Calculated properties

According to HSE06+D3(BJ), In$_3$GaSe$_2$S$_2$ [R3m] ((0001) plane strained biaxially by -1%) (remark: without LO-TO splitting) has a top zone-centre optical mode of 308 cm-1.
At the PET-OMat-S (machine-learned potential) level, NiSnO$_3$ (nickel stannate) [R3c] (remark: not the ground state; without LO-TO splitting) shows a top zone-centre optical mode of 644 cm-1.
At the DFT-PBEsol level, the Zn-Sn-Bi compound ZnSnBi$_2$ [I$\bar{4}$2d] (remark: without LO-TO splitting) shows a top zone-centre optical mode of 171 cm-1.
According to DFT (LDA), the Pt-Cu compound PtCu$_2$ [Fm$\bar{3}$m] (keeping the PtAl$_2$ lattice) (remark: without LO-TO splitting) has a top zone-centre optical mode of 163 cm-1.
At the DFT-r2SCAN level, CsI2 [C2/m] (remark: without LO-TO splitting) shows a top zone-centre optical mode of 156 cm-1.
At the PET-OMat-S (machine-learned potential) level, TaZr$_3$CN$_3$ [Pmm2] (remark: without LO-TO splitting) shows a top zone-centre optical mode of 602 cm-1.
According to PET-OMat-S (machine-learned potential), the zinc hafnium nitride ZnHfN$_2$ [I4$_1$/amd] (remark: without LO-TO splitting) has a top zone-centre optical mode of 563 cm-1.
At the N12 level, ordered Zn$_{0.25}$Hg$_{0.75}$Se [Amm2] (remark: without LO-TO splitting) shows a top zone-centre optical mode of 184 cm-1.
At the GFN1-xTB (tight binding) level, ordered In$_{0.6}$Al$_{0.4}$As [R3m] (4 GPa) (remark: without LO-TO splitting) shows a top zone-centre optical mode of 383 cm-1.
According to DFT-PBEsol, MgY2ScN [P4/mmm] (remark: without LO-TO splitting) has a top zone-centre optical mode of 419 cm-1.
At the PET-OMat-S (machine-learned potential) level, the sodium barium arsenide NaBaAs [F$\bar{4}$3m] (remark: without LO-TO splitting) shows a top zone-centre optical mode of 130 cm-1.
At the PET-OMat-S (machine-learned potential) level, the lutetium gallium aluminum nitride Lu$_3$GaAlN$_5$ [I4mm] (keeping the Sc$_3$GaAlN$_5$ lattice) (remark: without LO-TO splitting) shows a top zone-centre optical mode of 837 cm-1.
At the DFT-HSE06 level, the Au-Sn compound Au$_3$Sn [Pmmn] (remark: without LO-TO splitting) shows a top zone-centre optical mode of 135 cm-1.
At the PET-OMAD-S+D3(BJ) (machine-learned potential) level, Sn$_4$HfS$_4$Se$_6$ [P3m1] (remark: without LO-TO splitting) shows a top zone-centre optical mode of 326 cm-1.
According to DFT-r2SCAN, the cesium gold arsenide Cs$_2$AuAs [Cmcm] (2 GPa) (remark: without LO-TO splitting) has a top zone-centre optical mode of 213 cm-1.
At the CHGNet 0.3.0+D3(BJ) (machine-learned potential) level, chalcopyrite copper gallium selenide (uniaxially strained by +0.8% along [100]) (remark: without LO-TO splitting) shows a top zone-centre optical mode of 206 cm-1. In experiments on unstrained CuGaSe2 (I-42d), the highest zone-centre phonon is 257 cm⁻¹ (polarised infrared reflectivity).
According to DFT-r2SCAN, rock-salt barium monoxide (remark: without LO-TO splitting) has a top zone-centre optical mode of 105 cm-1. As measured, it has a highest zone-centre phonon of 146 cm⁻¹ (infrared TO mode).
According to vdW-DF-C09, PtCoO$_2$ delafossite ((0001) plane strained biaxially by +2.4%) (remark: without LO-TO splitting) has a top zone-centre optical mode of 708 cm-1. In the lab, unstrained PtCoO2 (delafossite, R-3m) shows a highest zone-centre phonon of 728 cm⁻¹ (A1g, highest of Raman-active modes only, Raman scattering).
According to rVV10, rhombohedral graphite (C) [R-3m] (-2% uniaxial strain along [11-20]) (remark: without LO-TO splitting) has a top zone-centre optical mode of 1605 cm-1. Measurements on unstrained C (diamond, Fd-3m) find a highest zone-centre phonon of 1332 cm⁻¹ (single crystal, T2g, Raman).
According to r²SCAN+D3(BJ), the iron vanadium sulfide FeV$_2$S$_6$ [C2/m] (remark: without LO-TO splitting) has a top zone-centre optical mode of 482 cm-1.
According to DFT-PBEsol, the Zr-Pt-Ga compound ZrPt$_2$Ga [P6$_3$/mmc] (remark: without LO-TO splitting) has a top zone-centre optical mode of 223 cm-1.
According to DFT-r2SCAN, the barium copper arsenide BaCu$_4$As$_2$ [Cmmm] ((100) plane strained biaxially by +1.2%) (remark: without LO-TO splitting) has a top zone-centre optical mode of 254 cm-1.
According to PET-MAD-S 1.6 (machine-learned potential), Zn$_5$S$_2$Se$_2$Te [Imm2] (remark: without LO-TO splitting) has a top zone-centre optical mode of 307 cm-1.
According to rVV10, ScSb$_3$Se$_4$Te$_2$ [Cm] (remark: without LO-TO splitting) has a top zone-centre optical mode of 223 cm-1.